Simulation summary

## LiNbOsSn (space group F-43m)
SevenNet-l3i5+D3(BJ) (machine-learned potential) results
remark: without LO-TO splitting
highest phonon wavenumber at q = 0 (without LO–TO splitting): 395 cm-1

## Cu3Au-type Ni3In, uniaxial strain ∥ [001]: -1.2%
GGA-PBEsol results
lowest zone-centre optic mode frequency (negative when imaginary): 132.6 cm-1

## dolomite (CaMgC2O6), uniaxial strain ∥ [0001]: +1.5%
GGA-PBEsol results
remark: without LO-TO splitting
highest phonon wavenumber at q = 0 (without LO–TO splitting): 1439 cm-1
experimental value: unstrained CaMgC2O6 (R-3): highest zone-centre phonon 1441 cm⁻¹ (295 K, Raman)

## LuCu2GaS4 (space group I-4)
GGA-PBEsol results
remark: without LO-TO splitting
highest phonon wavenumber at q = 0 (without LO–TO splitting): 339 cm-1

## Mg2Pt6C (space group Fm-3m)
LDA results
formation energy: -0.46 eV/atom

## BaIrNiCu (space group R3m)
rMS-RPBEl results
average volume per atom: 21.1 Å3/atom

## NaKTe (space group F-43m)
GGA-PBEsol results
remark: doubtful
hole effective mass m_h* harmonically averaged over directions: 3.192 m₀

## CuAu-I ordered In0.5Ga0.5As (space group P-4m2, no. 115), uniaxial ε_[001] = +3%, ε_⊥ = 0
GGA-PBEsol results
remark: without LO-TO splitting
highest phonon wavenumber at q = 0 (without LO–TO splitting): 230 cm-1

## Ca2AuSb (space group P4/mmm, no. 123)
AM05 results
remark: without LO-TO splitting
highest phonon wavenumber at q = 0 (without LO–TO splitting): 215 cm-1

## TaNbN2 (space group Pmma)
vdW-DF-cx results
formation energy: -1.29 eV/atom

## SrZnGaN (space group P4/nmm, no. 129)
r²SCAN results
density: 5.407 g/cm3
mean NN distance: 2.193 Å
unit-cell edge length a: 3.882 Å
lattice parameter c: 9.650 Å
average nearest-neighbor distance at the 8-coordinate Zn site: 2.667 Å

## LaIrIn2 (space group Cmcm, no. 63)
r²SCAN results
average volume per atom: 23.4 Å3/atom

## FrCsAgTlCl6 (space group F-43m, no. 216)
PBEsol+SOC results
B_0: 33 GPa

## Nb2Si (space group I4/mcm, no. 140)
LDA results
average volume per atom: 15.6 Å3/atom

## Ca2AuAl7 (space group P-4m2)
HSE results
remark: doubtful
density of electronic states g(E) within roughly 0.2 eV on either side of the Fermi level: 0.145 states/eV per atom

## Y3AsTe2 (space group P-3m1, no. 164), (0001) biaxial strain, ε = -0.75%
HSE results
density of electronic states g(E) within roughly 0.2 eV on either side of the Fermi level: 0.405 states/eV per atom
elastic strain energy: 1.006 meV atom⁻¹
⟨σ_∥⟩ (tension positive): -0.736 GPa